crystal; symmetry; system; expt.; functional; result
orthorhombic ScCuMg₂S₄; No. 25; -; -; r²SCAN; mean atomic volume 21.9 A^3/atom
cubic CoBa₂PO₆; No. 225; -; -; PBEsol; "crystallographic density D_x 6.662 g/cc; average nearest-neighbour interatomic distance 1.985 Å; length of lattice vector a 7.715 Å; avg. NN distance at the Ba site (12 neighbors) 2.733 Å"
Tl2MnF4; I4/mmm; on the lattice of Cs2MnF4; -; r²SCAN; highest spin moment of any atom 4.606 μ_B
monoclinic SnCu₂S₃; -; -; formation enthalpy -264 kJ/mol (from its formation enthalpy from sulphides); PBEsol; enthalpy of formation -0.37 eV/atom
orthorhombic Cr₅Mo; No. 65; -; -; PBEsol; enthalpy of formation 0.06 eV/atom
orthorhombic Li₃PSe₄; No. 31; -; -; HSE06; mean atomic volume 23.2 A^3/atom
tetragonal GaFeMn₂; No. 123; -; -; MACE-MPA-0 (machine-learned potential); "arithmetic mean of the Voigt and Reuss shear moduli 55.37 GPa; Young's modulus (Voigt–Reuss–Hill average) 145.9 GPa; C11 209.8 GPa; C12 67.36 GPa; C13 125.7 GPa; C33 142.2 GPa"
orthorhombic ordered In₀.₂Ga₀.₈P₀.₄As₀.₆; No. 44; ε_biax = -1.5% in the (001) plane; -; HSE06; calculated electronic band gap 1.53 eV
NbIr2Co; Ama2; -; -; PBEsol; mean atomic volume 13.8 A^3/atom
orthorhombic ordered GaSe₀.₂S₀.₈; No. 71; -; -; PBEsol; density of states N(E) averaged over approximately E_F ± 0.2 eV 0.414 states/eV per atom
wurtzite AlN; P63mc; +1.12% shear strain between [11-20] and [1-100]; unstrained AlN (wurtzite, P63mc): band gap 5.9 eV (300 K); HSE06; "calculated lowest direct bandgap 5.617 eV; orientationally averaged effective hole mass (harmonic average) 0.673 m_e; E_strain 0.561 meV per atom; τ 1.489 GPa"
Zr3HfAl2C2; P-3m1; -; -; SevenNet-l3i5 (machine-learned potential); enthalpy of formation -0.70 eV/atom